Computed values

Cu<sub>7</sub>Ni<sub>5</sub> in C2/m, Pt<sub>Ni</sub> (next to 10 Cu and 2 Ni), 1-in-15 replacement by r²SCAN+rVV10 (remark: doubtful: it includes the strain energy of another functional's geometry) -> ΔE<sub>sub</sub> -0.57 eV
orthorhombic copper germanate, Pt<sub>Ge</sub>, 1-in-8 replacement by r²SCAN+rVV10 (remark: not the ground state) -> theoretical largest spacing between adjacent energy levels near the Fermi level 0.412 eV, theoretical energy separation between the highest filled and lowest empty states 0.412 eV; vs lab value: undoped CuGeO3 (orthorhombic chain germanate, Pmma): band gap = 3.5 eV (optical absorption)
Y8SnSb3Te4 in R-3m, neutral Y vacancy (next to 3 Sb and 3 Te), 32-atom cell, from the pure elements by mBEEF (remark: doubtful: it includes the strain energy of another functional's geometry) -> defect formation enthalpy ΔH<sub>f</sub> 1.75 eV
Au<sub>8</sub>Ga<sub>2</sub>Sc in C2/m by HSE -> theoretical E<sub>g</sub> 0.00 eV
Fe<sub>3</sub>SiV<sub>2</sub> in P6<sub>3</sub>/mmc by PBEsol+DMFT -> theoretical E<sub>g</sub> 0.00 eV
Rb2SnZn2Te4 in C2/m, (010) surface, 6.7 Å film by HSE -> average distance from each atom to its closest neighbor 2.834 Å, geometric slab thickness excluding atomic radii 6.894 Å, minimum atomic pair distance r<sub>min</sub> 2.530 Å
Ag<sub>8</sub>ScZn<sub>2</sub> in C2/m, (110) facet, 4.0 Å thick film by r²SCAN -> work function 4.31 eV
Cu2InSn in Pmmn by GGA-PBEsol (remark: without LO-TO splitting) -> highest phonon wavenumber at q = 0 (without LO–TO splitting) 241 cm-1
ordered Ta<sub>0.75</sub>Nb<sub>0.25</sub>Pt<sub>3</sub> in Fmm2 by r²SCAN+D3(BJ) (remark: doubtful: it includes the strain energy of another functional's geometry) -> ΔE<sub>f</sub> -0.76 eV atom⁻¹
AlFe<sub>5</sub>Mn<sub>2</sub> in I4/mmm, (100) facet, 9.7 Å thick film by HISS -> theoretical E<sub>g</sub> 0.00 eV
PtSi<sub>2</sub>Zr<sub>2</sub> in P4/mbm, (100) facet, 12.7 Å thick film by DFT-LDA -> density of states within about 0.2 eV of the Fermi energy 0.548 states/eV per atom
Ni<sub>6</sub>RhW in I4/mmm, (100) facet, 9.1 Å thick film by HSE (remark: doubtful) -> work function 4.48 eV
HfNbWC3 in P3m1, (11-20) face, 9.5 Å thick by vdW-DF2 -> density of states within about 0.2 eV of the Fermi energy 0.418 states/eV per atom
Ba<sub>2</sub>CuZn in Amm2, (110) facet, 9.8 Å thick film by GGA-PBEsol -> density of states within about 0.2 eV of the Fermi energy 0.928 states/eV per atom
Sn2GeSi9 in Pmm2, neutral Si vacancy (site 5 of 9), 48-atom cell by r²SCAN -> theoretical energy separation between the highest filled and lowest empty states 0.000 eV
PtRh<sub>2</sub> in P-3m1, neutral V<sub>Pt</sub>, 27-atom host supercell by TM -> density of states within about 0.4 eV of the Fermi energy 1.467 states/eV per atom
Co<sub>4</sub>CuPt<sub>2</sub> in R-3m, (11-20) facet, 3.9 Å thick film by GGA-PBEsol -> net magnetic moment μ 1.18 Bohr magnetons per atom
Ca<sub>2</sub>LaN<sub>4</sub>Ta in Pmn2<sub>1</sub>, neutral V<sub>N</sub> (site 2 of 3), 32-atom host supercell by r²SCAN -> net spin magnetization integrated over the cell 1 μB, largest on-site spin moment 0.093 μB
Mo4CP in I422 by HSE -> density of states within about 0.4 eV of the Fermi energy 0.500 states/eV per atom, formation energy referenced to the I4/mcm phases of Mo<sub>2</sub>P and Mo<sub>2</sub>C 128.3 meV/atom
Li5Sc3 in Cmmm by HSE12s -> volume per atom 21.6 Å³ per atom
In5Se8 in I-4m2, Pb substituting for In (6-fold site), 1 in 10 by r²SCAN+SOC (remark: doubtful: the average over energy may be far from the value at the Fermi level itself, and can even change the other way) -> density of states within about 0.4 eV of the Fermi energy 0.566 states/eV per atom
CoRuSi<sub>2</sub>Ta<sub>2</sub> in R-3m, (11-20) facet, 5.9 Å thick film by GGA-PBEsol -> density of states within about 0.2 eV of the Fermi energy 0.853 states/eV per atom
ordered Hf<sub>0.5</sub>Zr<sub>0.5</sub>Au in P4mm by r²SCAN -> cell parameter a 3.518 Å, c lattice constant 6.336 Å
Pb<sub>2</sub>S<sub>3</sub>Sn<sub>2</sub>Te in Amm2 by r²SCAN+rVV10 -> orientationally averaged effective hole mass (harmonic average) 0.114 m0